Simulation summary

formula  space group  system  functional  remark  result  observed
antiperovskite Ba3SnO  Pm-3m  -  AM05  -  volume 32.1 Å^3/atom  volume 32.34 Å³/atom (diffraction)
HfPt6Al  P4/mmm  -  DFT (r2SCAN)  -  theoretical electronic band gap 0.00 eV  -
Rb2TaF2Br4  C2/m  Cl substituting for Br (site 2 of 2), 1 in 16  PET-OMAD-S (machine-learned potential)  -  substitution energy E_sub -0.36 eV  -
rhombohedral La2CoMnO6(11-20) surface  -  film thickness 8.2 Å  DFT-PBEsol  -  total magnetic moment per atom 0.58 μB/atom  -
Cu3AsSe4  I-42m  Ag substituting for As, 1 in 4  DFT-PBEsol  -  substitution energy E_sub 0.48 eV  -
Sc3AgIn2  P4/mmm  neutral Ag vacancy, 24-site supercell  DFT (r2SCAN)  -  density of states N(E) averaged over approximately EF ± 0.4 eV 0.778 states/eV per atom  -
TaRu  P4/mmm  -  MS2  -  theoretical electronic band gap 0.00 eV  -
Zr2Ti2N3(110) surface  C2/m  film thickness 9.0 Å  hybrid DFT (HSE06)  -  work function Φ 3.07 eV  -
RbTl3I4  Cmmm  neutral H interstitial, 32-atom cell  hybrid DFT (HSE06)  -  theoretical E_LUMO − E_HOMO 1.436 eV; total spin moment ms of the cell 1 μ_B; largest on-site spin moment 0.538 μ_B  -
FeCr2Se4(010) surface  C2/m  film thickness 5.4 Å  DFT (r2SCAN)  -  density of states N(E) averaged over approximately EF ± 0.2 eV 0.355 states/eV per atom; electron spin polarization in an energy window around EF 14.03 %; largest on-site spin moment 3.494 μ_B  -
Ni3Te2Se4(010) surface  C2/m  film thickness 7.3 Å  DFT (r2SCAN)  -  work function Φ 5.12 eV  -
NaLiTiF6  P312  -  RPA@r2SCAN  doubtful: it includes the strain energy of another functional's geometry  mixing energy relative to Li2TiF6 and Na2TiF6 in the P-31m structure 20.81 meV/atom  -